{"compound": "tetragonal CaZnTa2N2O4", "space_group": "No. 121", "method": "GGA-PBEsol", "remark": "doubtful", "mean electronic dielectric constant ε∞": 9.209, "static refractive index n(0) averaged over directions": 3.035}
{"compound": "monoclinic Cd2SrWO6", "space_group": "No. 12", "method": "r²SCAN", "mean electronic dielectric constant ε∞": 4.852, "static refractive index n(0) averaged over directions": 2.203}
{"compound": "orthorhombic MgSiO3", "space_group": "No. 72", "measured": "MgSiO3 (Pbca): electronic permittivity = 2.66 (along c, 60 K, polarised infrared reflectance); MgSiO3 (clinoenstatite, P21/c): refractive index = 1.654 (at 589 nm)", "method": "r2SCAN+D3(BJ)-ATM", "mean electronic dielectric constant ε∞": 2.292, "static refractive index n(0) averaged over directions": 1.514}
{"compound": "monoclinic SrZn2Cl6", "space_group": "No. 12", "method": "GGA-PBEsol", "mean electronic dielectric constant ε∞": 2.884, "static refractive index n(0) averaged over directions": 1.698}
{"compound": "orthorhombic Pb2CdS3", "space_group": "No. 71", "system": "(001)-plane biaxial strain: +4.5%, cell clamped out of plane", "method": "GGA-PBEsol", "remark": "doubtful", "mean electronic dielectric constant ε∞": 13.63, "static refractive index n(0) averaged over directions": 3.692}
{"compound": "orthorhombic K3HF2", "space_group": "No. 71", "method": "LDA", "mean electronic dielectric constant ε∞": 2.301, "static refractive index n(0) averaged over directions": 1.517}
{"compound": "BaSrBi2B2S8", "space_group": "Cm", "method": "r²SCAN", "mean electronic dielectric constant ε∞": 5.968, "static refractive index n(0) averaged over directions": 2.443}
{"compound": "monoclinic Zn8SnGe3O16", "space_group": "No. 8", "method": "GGA-PBEsol", "remark": "doubtful", "mean electronic dielectric constant ε∞": 4.869, "static refractive index n(0) averaged over directions": 2.207}
{"compound": "ZnTe", "system": "[001], [110] shear strain component = +4.5%", "measured": "unstrained ZnTe (F-43m): electronic permittivity = 7.4; unstrained ZnTe (cubic, F-43m): refractive index = 2.7 (at 10600 nm)", "method": "HLE16", "mean electronic dielectric constant ε∞": 6.390, "static refractive index n(0) averaged over directions": 2.528}
{"compound": "triclinic ordered BaAs2.25P0.75", "space_group": "No. 1", "method": "GGA-PBEsol", "remark": "doubtful", "mean electronic dielectric constant ε∞": 12.89, "static refractive index n(0) averaged over directions": 3.591}
{"compound": "monoclinic ordered AlP0.4As0.6", "space_group": "No. 5", "method": "GGA-PBEsol", "mean electronic dielectric constant ε∞": 9.028, "static refractive index n(0) averaged over directions": 3.005}
{"compound": "Mg2GaPN4", "space_group": "Pmn21", "system": "-0.8% biaxial strain in the (001) plane", "method": "AK13", "mean electronic dielectric constant ε∞": 4.063, "static refractive index n(0) averaged over directions": 2.016}